## Pt8Pd2ZnHg (I4/mmm)
LDA results
mean density of states in a window of roughly ±0.4 eV centred on EF: 1.176 states/eV per atom

## Al3BN2P2 (P-4m2)
vdW-DF-cx results
remark: doubtful
reciprocal of the direction-averaged inverse hole effective mass: 0.438 m_e

## AgInCl4 (I-4), under 3 GPa
HSE06 results
calculated min. direct gap: 3.837 eV

## Mg2LaZn3 (P6/mmm)
r2SCAN results
volume per atom: 20.3 Å3/atom

## antiperovskite La3InO (Pm-3m), under 1.5 GPa
PBEsol results
remark: without LO-TO splitting
top zone-centre optical mode: 369 cm-1

## GaSbSeTe2 (C2/m)
rVV10 results
min. optical phonon freq. at Γ (imag. as negative): 21.16 cm-1

## K4Au4SeS3 (Pm)
HSE12 results
remark: doubtful: it includes the strain energy of another functional's geometry
mixing enthalpy with respect to Pnma KAuS and Pnma KAuSe: -0.042 meV per atom

## PSeBr (R3m)
HSE06+D3(BJ) results
volume per atom: 22.7 Å3/atom

## BaGa2PbO6 (R-3)
HISS results
min. optical phonon freq. at Γ (imag. as negative): 72.74 cm-1

## RbNaZn2P2 (P4mm)
PBEsol results
remark: doubtful
εs: 16.1

## Sr3Bi2O4Te2 (R-3m)
PBEsol results
remark: doubtful: it includes the strain energy of another functional's geometry
formation energy: -1.67 eV atom⁻¹

## As2SO6 (C2/c)
PBEsol results
calculated bandgap: 3.64 eV

## TiTaSi2 (P2/m)
PET-OMat-S (machine-learned potential) results
formation energy: -0.19 eV atom⁻¹

## Au2Cu3AgIn2 (C222)
SevenNet-l3i5 (machine-learned potential) results
compression modulus: 107 GPa

## rhombohedral Al4C3 (R-3m)
PBEsol results
remark: without LO-TO splitting
top zone-centre optical mode: 858 cm-1
measured: highest zone-centre phonon = 864.4 cm⁻¹ (powder, Raman)

## CaInAlSe4 (I-4)
WC results
remark: doubtful: it includes the strain energy of another functional's geometry
formation energy: -1.00 eV atom⁻¹

## Sr5CaMg2Ag4 (I4/mmm), keeping the BaSr5Mg2Ag4 lattice
rMS-RPBEl results
calculated bandgap: 0.00 eV

## LaLuV2O8 (I-4m2), (001) plane strained biaxially by +0.5%
r2SCAN results
cell parameter a: 7.284 angstrom
cell length c: 6.359 angstrom
calculated density: 5.353 g cm⁻³
mean NN distance: 1.822 angstrom
smallest first-neighbour distance of lanthanum: 2.410 angstrom
distance from La to its farthest first-shell neighbor: 2.534 angstrom

## Ba2SnS4 (Ama2)
HSE06 results
calculated bandgap: 3.59 eV

## Al6N2PAs3 (P3m1)
HSE06 results
calculated bandgap: 0.00 eV

## La2AlSi (Amm2)
r2SCAN results
cell parameter a: 4.137 angstrom
lattice constant b: 4.607 angstrom
cell length c: 11.60 angstrom
calculated density: 4.998 g cm⁻³
mean NN distance: 2.896 angstrom

## Sn2Mg2S3Se (Pmm2)
AM05 results
remark: doubtful: the gap is so narrow that the bands may be inverted
reciprocal of the direction-averaged inverse hole effective mass: 0.506 m_e

## Pt2Zn2Ga (P-3m1)
HSE06 results
mean density of states in a window of roughly ±0.2 eV centred on EF: 0.343 states/eV per atom

## CrZrCN (R3m)
PBEsol results
remark: not the ground state
mean density of states in a window of roughly ±0.2 eV centred on EF: 0.599 states/eV per atom
⟨vF⟩: 2.937 10⁵ m/s
spin polarization P close to the Fermi level: 52.38 %
G_VRH: 158.8 GPa
E_VRH: 388.2 GPa
elastic modulus C11: 441.2 GPa

## MgAu2SiTe4 (I-42m)
PBEsol results
min. optical phonon freq. at Γ (imag. as negative): 11.47 cm-1

## NaAg4Cl5 (I4/mmm), +1.5% [001] uniaxial strain, lateral dimensions fixed
PET-MAD-S 1.6+D3(BJ) (machine-learned potential) results
min. optical phonon freq. at Γ (imag. as negative): 15.40 cm-1

## Mg2SeTe (P4/mmm)
vdW-DF2 results
remark: doubtful
reciprocal of the direction-averaged inverse hole effective mass: 0.335 m_e

## Sn5C3Ge2 (I-4m2)
HISS results
mean density of states in a window of roughly ±0.2 eV centred on EF: 0.043 states/eV per atom

## NiPdSi4 (P4/mmm)
OFR2 results
volume per atom: 14.5 Å3/atom

## B2 CoGa (Pm-3m), +2% [001] uniaxial strain, lateral dimensions fixed
LDA results
remark: without LO-TO splitting
top zone-centre optical mode: 241 cm-1

## SrAgSn (P63/mmc), keeping the BaAgSn lattice
PBEsol results
c-axis resistivity scaling figure of merit (ρ0λ): 18.74 10⁻¹⁶ Ω m²

## Ba2MgAgAu4Zn4 (C2/m)
PET-OMat-S (machine-learned potential) results
min. optical phonon freq. at Γ (imag. as negative): 37.97 cm-1